Calculated properties

Formula; Symmetry; Theory; Volume [Å³ per atom]; measured
tetragonal Ta5Mo; P4/mmm; BLYP; 18.4; -
ZnO; -; r2SCAN-L; 12.0; volume 11.90 Å³/atom (293 K, diffraction)